W2TiVO8 (tungsten titanium vanadium oxide) (#71)
functional: PET-OMat-S (machine-learned potential)
remark: not the ground state; doubtful: it relaxed to a cell whose proportions differ from the given one's by over 8%
Hill shear modulus: 90.44 GPa
modulus of elasticity (Hill average): 236.7 GPa
Poisson's ratio (Voigt–Reuss–Hill average): 0.308
vL (polycrystal): 6.756 km s⁻¹
transverse acoustic velocity vT in polycrystalline form: 3.556 km s⁻¹
elastic Debye temperature θD: 524.4 K

defect chalcopyrite CdIn2Se4
functional: MACE-MPA-0 (machine-learned potential)
Hill shear modulus: 13.35 GPa
modulus of elasticity (Hill average): 34.28 GPa
single-crystal elastic constant C11: 35.33 GPa
single-crystal elastic constant C12: 19.84 GPa
single-crystal elastic constant C13: 22.14 GPa
single-crystal elastic constant C33: 39.52 GPa

rock-salt PbTe (Fm-3m)
functional: DFT-LDA
Hill shear modulus: 31.29 GPa
modulus of elasticity (Hill average): 77.33 GPa
single-crystal elastic constant C11: 138.5 GPa
single-crystal elastic constant C12: 3.92 GPa
single-crystal elastic constant C44: 17.67 GPa
observed: shear modulus 23.1 GPa, Young's modulus 54.1 GPa (300 K, ultrasonic pulse-echo), C11 105.3 GPa (rock salt, 300 K), C12 7.64 GPa (altaite, 298 K), C44 14.04 GPa (single crystal, 200 K)

K2TaSbO6 (P4/mmm)
functional: MACE-MPA-0 (machine-learned potential)
Hill shear modulus: 109.7 GPa
modulus of elasticity (Hill average): 266.9 GPa
single-crystal elastic constant C11: 334.8 GPa
single-crystal elastic constant C12: 62.04 GPa
single-crystal elastic constant C13: 65.10 GPa
single-crystal elastic constant C33: 356.6 GPa

Al4NP2As (#160)
functional: GGA-PBE
Hill shear modulus: 37.36 GPa
modulus of elasticity (Hill average): 97.87 GPa
single-crystal elastic constant C11: 126.6 GPa
single-crystal elastic constant C12: 72.18 GPa
single-crystal elastic constant C13: 46.51 GPa
single-crystal elastic constant C33: 192.8 GPa

Sr3AsCl3 (#221)
functional: PET-OMat-S+D3(BJ) (machine-learned potential)
Hill shear modulus: 22.57 GPa
modulus of elasticity (Hill average): 55.76 GPa
single-crystal elastic constant C11: 89.12 GPa
single-crystal elastic constant C12: 8.09 GPa
single-crystal elastic constant C44: 14.93 GPa
Poisson's ratio (Voigt–Reuss–Hill average): 0.235

CaCdSnH2 (calcium cadmium tin hydride) (#156)
functional: GGA-PBEsol
Hill shear modulus: 19.44 GPa
modulus of elasticity (Hill average): 50.81 GPa
single-crystal elastic constant C11: 84.09 GPa
single-crystal elastic constant C12: 53.54 GPa
single-crystal elastic constant C13: 25.99 GPa
single-crystal elastic constant C33: 47.21 GPa

SnSi4C5 (R3m)
functional: PET-OMAD-S (machine-learned potential)
Hill shear modulus: 143.9 GPa
modulus of elasticity (Hill average): 345.0 GPa
single-crystal elastic constant C11: 398.0 GPa
single-crystal elastic constant C12: 103.6 GPa
single-crystal elastic constant C13: 59.43 GPa
single-crystal elastic constant C33: 475.3 GPa

MgZr2N3Cl (#123)
functional: GGA-PBEsol
Hill shear modulus: 75.23 GPa
modulus of elasticity (Hill average): 196.0 GPa
single-crystal elastic constant C11: 373.6 GPa
single-crystal elastic constant C12: 86.56 GPa
single-crystal elastic constant C13: 54.84 GPa
single-crystal elastic constant C33: 353.6 GPa

GaSb (F-43m), on the lattice of InSb
functional: DFT-LDA
remark: doubtful
Hill shear modulus: 23.90 GPa
modulus of elasticity (Hill average): 50.09 GPa
single-crystal elastic constant C11: 44.45 GPa
single-crystal elastic constant C12: 5.49 GPa
single-crystal elastic constant C44: 27.40 GPa
Poisson's ratio (Voigt–Reuss–Hill average): 0.048
observed: unstrained GaSb (cubic, F-43m): Young's modulus 76 GPa (298 K); unstrained GaSb (sphalerite, F-43m): Poisson's ratio 0.3; unstrained GaSb (zincblende, F-43m): shear modulus 35.4 GPa (isotropic polycrystal average)

Ge3C (#115)
functional: MACE-MPA-0 (machine-learned potential)
remark: doubtful: it relaxed to a cell whose proportions differ from the given one's by over 8%
Hill shear modulus: 37.44 GPa
modulus of elasticity (Hill average): 102.6 GPa
single-crystal elastic constant C11: 173.4 GPa
single-crystal elastic constant C12: 94.75 GPa
single-crystal elastic constant C13: 116.1 GPa
single-crystal elastic constant C33: 195.8 GPa

HfWSn2O8 (Pmmm)
functional: MACE-MPA-0 (machine-learned potential)
Hill shear modulus: 75.99 GPa
modulus of elasticity (Hill average): 200.7 GPa

Ga6SbBi5 (#25)
functional: MACE-MPA-0 (machine-learned potential)
Hill shear modulus: 18.84 GPa
modulus of elasticity (Hill average): 49.63 GPa
Poisson's ratio (Voigt–Reuss–Hill average): 0.317
vL (polycrystal): 3.207 km s⁻¹
transverse acoustic velocity vT in polycrystalline form: 1.660 km s⁻¹
elastic Debye temperature θD: 174.1 K

Pt2PdIrSi4 (Pm)
functional: PET-OMat-S (machine-learned potential)
Hill shear modulus: 81.36 GPa
modulus of elasticity (Hill average): 211.7 GPa
Poisson's ratio (Voigt–Reuss–Hill average): 0.301
vL (polycrystal): 5.080 km s⁻¹
transverse acoustic velocity vT in polycrystalline form: 2.710 km s⁻¹
elastic Debye temperature θD: 365.4 K

alpha-Sn (Fd-3m)
functional: SevenNet-l3i5 (machine-learned potential)
Hill shear modulus: 5.96 GPa
modulus of elasticity (Hill average): 16.65 GPa
single-crystal elastic constant C11: 34.71 GPa
single-crystal elastic constant C12: 22.84 GPa
single-crystal elastic constant C44: 5.98 GPa
Poisson's ratio (Voigt–Reuss–Hill average): 0.396
observed: C11 69 GPa (cubic, single crystal), C12 29 GPa (diamond), C44 36.2 GPa (inelastic neutron scattering); Sn (I41/amd): Poisson's ratio 0.36; Sn (body-centred tetragonal, I41/amd): Young's modulus 55 GPa; Sn (β (tetragonal), I41/amd): shear modulus 20.6 GPa

Mg2NbGeO6 (#146)
functional: MACE-MPA-0 (machine-learned potential)
Hill shear modulus: 66.38 GPa
modulus of elasticity (Hill average): 171.0 GPa
single-crystal elastic constant C11: 249.0 GPa
single-crystal elastic constant C12: 107.2 GPa
single-crystal elastic constant C13: 82.84 GPa
single-crystal elastic constant C33: 185.7 GPa

CoCuAl2 intermetallic (#123)
functional: MACE-MPA-0 (machine-learned potential)
Hill shear modulus: 70.95 GPa
modulus of elasticity (Hill average): 184.9 GPa
single-crystal elastic constant C11: 219.6 GPa
single-crystal elastic constant C12: 124.4 GPa
single-crystal elastic constant C13: 131.0 GPa
single-crystal elastic constant C33: 199.1 GPa

Zn3SeTe2 (#44)
functional: PET-OMat-S (machine-learned potential)
Hill shear modulus: 22.19 GPa
modulus of elasticity (Hill average): 57.44 GPa
Poisson's ratio (Voigt–Reuss–Hill average): 0.294
vL (polycrystal): 3.777 km s⁻¹
transverse acoustic velocity vT in polycrystalline form: 2.039 km s⁻¹
elastic Debye temperature θD: 224.5 K

Sc6SnB2Sb (#123)
functional: PET-OMAD-S (machine-learned potential)
Hill shear modulus: 70.38 GPa
modulus of elasticity (Hill average): 165.9 GPa
single-crystal elastic constant C11: 204.3 GPa
single-crystal elastic constant C12: 27.05 GPa
single-crystal elastic constant C13: 26.77 GPa
single-crystal elastic constant C33: 204.3 GPa

OsMnCoSi (osmium manganese cobalt silicide) (#216)
functional: MACE-MPA-0 (machine-learned potential)
Hill shear modulus: 98.50 GPa
modulus of elasticity (Hill average): 256.9 GPa
single-crystal elastic constant C11: 311.6 GPa
single-crystal elastic constant C12: 172.3 GPa
single-crystal elastic constant C44: 124.3 GPa
Poisson's ratio (Voigt–Reuss–Hill average): 0.304

LaAlTe3 (lanthanum aluminum telluride) (#156)
functional: r²SCAN+D3(BJ)
Hill shear modulus: 13.71 GPa
modulus of elasticity (Hill average): 35.04 GPa
single-crystal elastic constant C11: 55.34 GPa
single-crystal elastic constant C12: 21.08 GPa
single-crystal elastic constant C13: 13.90 GPa

In2AlP2As (#156)
functional: SevenNet-0 (machine-learned potential)
Hill shear modulus: 22.12 GPa
modulus of elasticity (Hill average): 58.47 GPa
single-crystal elastic constant C11: 93.91 GPa
single-crystal elastic constant C12: 42.63 GPa
single-crystal elastic constant C13: 34.19 GPa
single-crystal elastic constant C33: 83.59 GPa

Hg3S2Te (#156)
functional: Stillinger-Weber (force field)
Hill shear modulus: 17.57 GPa
modulus of elasticity (Hill average): 47.69 GPa
single-crystal elastic constant C11: 77.15 GPa
single-crystal elastic constant C12: 43.34 GPa
single-crystal elastic constant C13: 43.02 GPa
single-crystal elastic constant C33: 90.27 GPa

Ca2ZrTiO6 (calcium zirconium titanium oxide) (#99)
functional: rigid-ion Morse (force field)
Hill shear modulus: 82.50 GPa
modulus of elasticity (Hill average): 209.9 GPa
Poisson's ratio (Voigt–Reuss–Hill average): 0.272
vL (polycrystal): 8.015 km s⁻¹
transverse acoustic velocity vT in polycrystalline form: 4.483 km s⁻¹
elastic Debye temperature θD: 635.9 K